{"formula": "Li2GeMoO6", "sg": "R-3", "xc": "r2SCAN", "lattice constant a [Å]": 5.009, "c-axis lattice parameter [Å]": 13.08, "mass density [g cm⁻³]": 4.881, "average distance from each atom to its closest neighbor [Å]": 1.904}
{"formula": "Hf2CoAl3", "sg": "P63/mmc", "xc": "PBE", "lattice constant a [Å]": 5.229, "c-axis lattice parameter [Å]": 8.237}
{"formula": "Li3Cu3PAs", "sg": "P3m1", "case": "ε_[1-100] = +2%, uniaxial", "xc": "PBEsol", "lattice constant a [Å]": 4.117, "c-axis lattice parameter [Å]": 7.442, "mass density [g cm⁻³]": 4.902, "average distance from each atom to its closest neighbor [Å]": 2.394, "shortest center-to-vertex distance in the As coordination polyhedron [Å]": 2.381, "first-shell As bond distance (max.) [Å]": 2.753}
{"formula": "Er2Mn17B3", "sg": "R-3m", "xc": "PBE", "lattice constant a [Å]": 8.605, "c-axis lattice parameter [Å]": 12.44}
{"formula": "In2GaAlO6", "sg": "R3", "case": "ε_[1-100] = -2.4%, uniaxial", "xc": "PBE", "lattice constant a [Å]": 5.183, "c-axis lattice parameter [Å]": 13.88, "mass density [g cm⁻³]": 6.409, "average distance from each atom to its closest neighbor [Å]": 1.965, "shortest center-to-vertex distance in the Al coordination polyhedron [Å]": 1.888, "first-shell Al bond distance (max.) [Å]": 2.036}
{"formula": "Co2PdNi4", "sg": "R-3m", "case": "(0001) plane strained biaxially by +1.2%", "xc": "PBE", "lattice constant a [Å]": 2.585, "c-axis lattice parameter [Å]": 43.02, "mass density [g cm⁻³]": 9.187, "average distance from each atom to its closest neighbor [Å]": 2.485, "shortest center-to-vertex distance in the Co coordination polyhedron [Å]": 2.461, "first-shell Co bond distance (max.) [Å]": 2.668}
{"formula": "Co5Pd", "sg": "Cm", "case": "spin-polarized, FM", "xc": "PBEsol", "lattice constant a [Å]": 9.216, "lattice parameter b [Å]": 2.536, "c-axis lattice parameter [Å]": 5.949, "mass density [g cm⁻³]": 9.919, "average distance from each atom to its closest neighbor [Å]": 2.433, "lattice parameter β (conventional cell) [°]": 105.0}
{"formula": "MoReS2Te2", "sg": "P3m1", "case": "ε_[0001] = -1.6%, uniaxial", "xc": "PBE+D3(BJ)", "lattice constant a [Å]": 3.290, "c-axis lattice parameter [Å]": 12.67, "mass density [g cm⁻³]": 8.411, "average distance from each atom to its closest neighbor [Å]": 2.503, "shortest center-to-vertex distance in the Re coordination polyhedron [Å]": 2.361, "first-shell Re bond distance (max.) [Å]": 2.361}
{"formula": "TiVGe2Si2", "sg": "F222", "case": "ε_[100] = +1.6%, uniaxial", "xc": "PBE", "lattice constant a [Å]": 4.905, "lattice parameter b [Å]": 8.335, "c-axis lattice parameter [Å]": 8.569, "mass density [g cm⁻³]": 5.693, "average distance from each atom to its closest neighbor [Å]": 2.560, "shortest center-to-vertex distance in the Si coordination polyhedron [Å]": 2.556}
{"formula": "ordered TaAs0.5P0.5", "sg": "Imm2", "case": "(001) plane strained biaxially by +0.5%", "xc": "PBE", "lattice constant a [Å]": 3.396, "lattice parameter b [Å]": 3.437, "c-axis lattice parameter [Å]": 11.54, "mass density [g cm⁻³]": 11.53, "average distance from each atom to its closest neighbor [Å]": 2.565, "shortest center-to-vertex distance in the P coordination polyhedron [Å]": 2.533}
{"formula": "ordered SnS0.2Te0.8", "sg": "I4/mmm", "case": "ε_[001] = +1.5%, uniaxial", "xc": "PBE", "lattice constant a [Å]": 4.462, "c-axis lattice parameter [Å]": 31.97, "mass density [g cm⁻³]": 5.928, "average distance from each atom to its closest neighbor [Å]": 3.080, "shortest center-to-vertex distance in the Te coordination polyhedron [Å]": 3.158, "first-shell Te bond distance (max.) [Å]": 3.444}
{"formula": "TaW5", "sg": "P2/m", "xc": "LDA", "lattice constant a [Å]": 2.737, "lattice parameter b [Å]": 4.466, "c-axis lattice parameter [Å]": 7.733, "mass density [g cm⁻³]": 19.33, "average distance from each atom to its closest neighbor [Å]": 2.709, "lattice parameter β (conventional cell) [°]": 90.07}
{"formula": "Cu2AsBr", "sg": "P3m1", "xc": "PBEsol", "lattice constant a [Å]": 3.553, "c-axis lattice parameter [Å]": 7.255, "mass density [g cm⁻³]": 5.902, "average distance from each atom to its closest neighbor [Å]": 2.326, "shortest center-to-vertex distance in the Cu coordination polyhedron [Å]": 2.249, "first-shell Cu bond distance (max.) [Å]": 2.471}
{"formula": "InGaNAs", "sg": "P3m1", "xc": "PBE", "lattice constant a [Å]": 3.712, "c-axis lattice parameter [Å]": 6.619, "mass density [g cm⁻³]": 5.749, "average distance from each atom to its closest neighbor [Å]": 2.278}
{"formula": "VPtSe2Te2", "sg": "P2/m", "xc": "PBE+D3(BJ)", "lattice constant a [Å]": 5.631, "lattice parameter b [Å]": 3.649, "c-axis lattice parameter [Å]": 6.547, "mass density [g cm⁻³]": 8.138, "average distance from each atom to its closest neighbor [Å]": 2.579, "lattice parameter β (conventional cell) [°]": 90.46}
{"formula": "SrNiPO5", "sg": "C2", "xc": "PBE+U", "lattice constant a [Å]": 12.45, "lattice parameter b [Å]": 7.197, "c-axis lattice parameter [Å]": 7.279, "lattice parameter β (conventional cell) [°]": 90.00}
{"formula": "BaY2MnO5", "sg": "Immm", "case": "ε_[100] = +1.6%, uniaxial", "xc": "PBEsol", "lattice constant a [Å]": 3.817, "lattice parameter b [Å]": 5.732, "c-axis lattice parameter [Å]": 11.35, "mass density [g cm⁻³]": 6.019, "average distance from each atom to its closest neighbor [Å]": 2.206, "shortest center-to-vertex distance in the Y coordination polyhedron [Å]": 2.211}
{"formula": "Nb5CN4", "sg": "R-3m", "xc": "r2SCAN", "lattice constant a [Å]": 3.136, "c-axis lattice parameter [Å]": 38.27, "mass density [g cm⁻³]": 8.138, "average distance from each atom to its closest neighbor [Å]": 2.196, "shortest center-to-vertex distance in the C coordination polyhedron [Å]": 2.176, "first-shell C bond distance (max.) [Å]": 2.176}
{"formula": "ilmenite NiTiO3", "sg": "R-3", "case": "-1.2% uniaxial strain along [1-100]", "xc": "PBE", "lattice constant a [Å]": 5.026, "c-axis lattice parameter [Å]": 13.87, "mass density [g cm⁻³]": 5.033, "average distance from each atom to its closest neighbor [Å]": 1.913, "shortest center-to-vertex distance in the Ni coordination polyhedron [Å]": 2.044, "first-shell Ni bond distance (max.) [Å]": 2.099, "measured": "unstrained NiTiO3 (hexagonal, R-3): density 5 g/cm³ (298 K); unstrained NiTiO3 (R-3): a = 5.032, c = 13.792 Å (diffraction)"}
{"formula": "WMoO5", "sg": "I4mm", "case": "at p = 5 GPa", "xc": "PBEsol", "lattice constant a [Å]": 5.202, "c-axis lattice parameter [Å]": 8.743, "mass density [g cm⁻³]": 5.051, "average distance from each atom to its closest neighbor [Å]": 1.846, "mean bond length between the W site and its 5 nearest neighbours [Å]": 1.858}
{"formula": "MoReS4", "sg": "P-3m1", "case": "at p = 4 GPa", "xc": "PBE+D3(BJ)", "lattice constant a [Å]": 3.099, "c-axis lattice parameter [Å]": 23.14, "mass density [g cm⁻³]": 7.081, "average distance from each atom to its closest neighbor [Å]": 2.385, "shortest center-to-vertex distance in the S coordination polyhedron [Å]": 2.377, "first-shell S bond distance (max.) [Å]": 2.406}
{"formula": "W3MoB8", "sg": "P3m1", "case": "+0.8% uniaxial strain along [0001]", "xc": "PBE", "lattice constant a [Å]": 3.013, "c-axis lattice parameter [Å]": 14.16, "mass density [g cm⁻³]": 10.95, "average distance from each atom to its closest neighbor [Å]": 1.941, "shortest center-to-vertex distance in the W coordination polyhedron [Å]": 2.224, "first-shell W bond distance (max.) [Å]": 2.388}
{"formula": "NaCoInF6", "sg": "P321", "xc": "PBE+U", "lattice constant a [Å]": 9.400, "c-axis lattice parameter [Å]": 4.808}
{"formula": "Lu4CoSn8", "sg": "Pmm2", "xc": "r2SCAN", "lattice constant a [Å]": 4.340, "lattice parameter b [Å]": 4.354, "c-axis lattice parameter [Å]": 16.44, "mass density [g cm⁻³]": 9.131, "average distance from each atom to its closest neighbor [Å]": 2.879, "shortest center-to-vertex distance in the Sn coordination polyhedron [Å]": 2.416}